LiTiPtAl (space group F-43m, #216) (constrained to the LiTiPtGa lattice) was studied in DFT (r2SCAN), where its mean nearest-neighbour distance equals 2.640 Å and its mean bond length between the Al site and its 8 nearest neighbours equals 2.640 Å.
Within SCAN+rVV10, Ga4NAs2P (space group P3m1, #156) is found to have a volume per atom of 19.0 Å3/atom.
ordered GaP0.75As0.25 (space group R-3m, #166) was studied in DFT (PBEsol), where its density of states within about 0.2 eV of the Fermi energy equals 0.470 states/eV per atom.
Within HSE06+D3, ScSeF (space group C2/m, #12) (+0.75% (001) biaxial strain) is found to have a volume per atom of 18.0 Å3/atom.
Lu3NbO7 (space group Cmcm, #63) (constrained to the La3NbO7 lattice) was studied in B3LYP, where its calculated band-gap energy equals 4.44 eV. Measurements on unstrained Lu3NbO7 (alloy, Fm-3m) find a band gap of 3.8 eV (absorption edge in optical transmission).
Within HSEsol, LaScPt2Zn (space group I-4m2, #119) (+1.5% (001) biaxial strain) (remark: without LO-TO splitting) is found to have a maximum zone-center phonon frequency (no LO-TO splitting) of 244 cm-1.
Sr2Sc2InGa (space group Imma, #74) was studied in optPBE-vdW, where its density of states within about 0.4 eV of the Fermi energy equals 0.761 states/eV per atom and its mixing energy relative to SrScIn and SrScGa in the P4/nmm structure equals 5.998 meV/atom.
Within DFT (PBEsol), BeZn4S5 (space group I-4m2, #119) is found to have a lowest ω_opt(Γ) (< 0 if imaginary) of 71.18 cm-1, a mean electronic dielectric constant ε∞ of 5.953, a lattice thermal conductivity (κxx + κyy + κzz)/3 at 300 K of 21.89 W m⁻¹ K⁻¹, a phonon thermal conductivity perpendicular to the c-axis at 300 K of 24.34 W m⁻¹ K⁻¹, an orientation-averaged phonon thermal conductivity at 300 K for isotopically pure material of 23.47 W m⁻¹ K⁻¹ and a n_avg (long-wavelength limit, mean over directions) of 2.440.
Within DFT (LDA), Sn2STe3 (space group P-3m1) (remark: doubtful: it includes the strain energy of another functional's geometry) is found to have a ΔEf of -0.07 eV per atom.
Within DFT (r2SCAN), AgCuAl2O4 (space group P-6m2, #187) (-0.5% (0001) biaxial strain) (remark: without LO-TO splitting) is found to have a maximum zone-center phonon frequency (no LO-TO splitting) of 841 cm-1.
Within r2SCAN+rVV10, HgMn3Se3Te (space group P3m1, #156) (remark: not the ground state) is found to have a ΔEf of -0.65 eV per atom.
Within DFT (PBEsol), TiV2MoO6 (space group R3, #146) (-2.4% (11-20) biaxial strain) is found to have a lowest ω_opt(Γ) (< 0 if imaginary) of 132.9 cm-1.
Within BEEF-vdW, NbMo5Pt2 (space group P-4m2) is found to have a volume per atom of 16.1 Å3/atom.
Within r2SCAN+D3(BJ), HfS2 (space group R-3m, #166) is found to have a volume per atom of 22.9 Å3/atom.
Within r2SCAN+SOC, B11 TiAu ([110], [001] shear strain component = +3.38%) is found to have a density of states within about 0.2 eV of the Fermi energy of 0.498 states/eV per atom, a ⟨vF⟩ of 4.308 10⁵ m/s, an E_strain of 5.449 meV/atom and a shear component of the stress tensor of 3.136 GPa.
Within DD-PBE0, Mg2HfO4 (space group Fd-3m, #227) (under an applied pressure of 12 GPa) is found to have a calculated band-gap energy of 7.46 eV.
BaInPdCd (space group R3m) was studied in optB86b-vdW, where its volume per atom equals 28.0 Å3/atom.
Within hybrid DFT (HSE06), fcc Cu ((110) biaxial strain, ε∥ = +1.5%, ε⊥ = 0) is found to have a density of states within about 0.2 eV of the Fermi energy of 0.227 states/eV per atom and a ⟨vF⟩ of 14.46 10⁵ m/s.
AuTlBr4 (space group C2/m) (-2.25% biaxial strain in the (010) plane, other dimensions held) was studied in hybrid DFT (HSE06), where its calculated direct gap Eg,dir equals 1.502 eV.
Pb3ZnSeTe3 (space group Pm) (on the lattice of Hg3ZnSeTe3) was studied in DFT (r2SCAN), where its mean nearest-neighbour distance equals 2.778 Å and its mean bond length between the Pb site and its 4 nearest neighbours equals 3.115 Å.
Within MACE-MPA-0 (machine-learned potential), GaTaO4 (space group F-43m, #216) is found to have a volume per atom of 25.7 Å3/atom.
Within PET-OMAD-S (machine-learned potential), HgCd2Sn2Te5 (space group Imm2, #44) is found to have a G_VRH of 19.14 GPa, an aggregate Young's modulus Y (VRH) of 50.91 GPa, a polycrystalline Poisson's ratio ν (Hill average) of 0.330, a longitudinal sound speed in the polycrystalline material of 3.152 km s⁻¹, a transverse acoustic velocity vT in polycrystalline form of 1.587 km s⁻¹ and an elastic Debye temperature θD of 173.6 K.
IrRh (space group R-3m, #166) was studied in PET-OMAD-S (machine-learned potential), where its G_VRH equals 220.1 GPa, its aggregate Young's modulus Y (VRH) equals 541.7 GPa, its stiffness matrix element C11 equals 649.9 GPa, its stiffness matrix element C12 equals 192.8 GPa, its stiffness matrix element C13 equals 171.3 GPa and its stiffness matrix element C33 equals 648.3 GPa.
ZnTe (space group F-43m) was studied in DFT (PBEsol), where its volume per atom equals 27.9 Å3/atom. In experiments on it, the volume is 28.22 Å³/atom (diffraction).
Within DFT (PBEsol), LaLuNb2O8 (space group Cm, #8) (+2% (001) biaxial strain) is found to have a calculated band-gap energy of 2.74 eV.
K2MgGeS4 (space group I-42m, #121) was studied in vdW-DF2, where its volume per atom equals 25.7 Å3/atom.
Within DFT (PBEsol), BeMg3Te4 (space group I-42m, #121) is found to have a lowest ω_opt(Γ) (< 0 if imaginary) of 55.26 cm-1, a mean electronic dielectric constant ε∞ of 6.154, a n_avg (long-wavelength limit, mean over directions) of 2.481 and an extraordinary minus ordinary refractive index of -0.011.
Cs2Li4Br5Cl (space group I-42m, #121) was studied in TM, where its calculated direct gap Eg,dir equals 4.946 eV.
SrCu2SiSSe3 (space group P1, #1) was studied in DFT (r2SCAN), where its hole conductivity effective mass (directional harmonic mean) equals 0.902 m0.
Na3InP2O8 (space group C2/m, #12) was studied in DFT (PBEsol), where its ΔEf equals -2.22 eV per atom.
Within MACE-MPA-0 (machine-learned potential), TaRuNiAl (space group P4mm, #99) (remark: doubtful: it relaxed to a cell whose proportions differ from the given one's by over 8%) is found to have a ΔEf of -0.50 eV per atom.
ordered Hf0.5Ti0.5Sn (space group P4/mmm, #123) was studied in DFT (LDA), where its volume per atom equals 19.7 Å3/atom.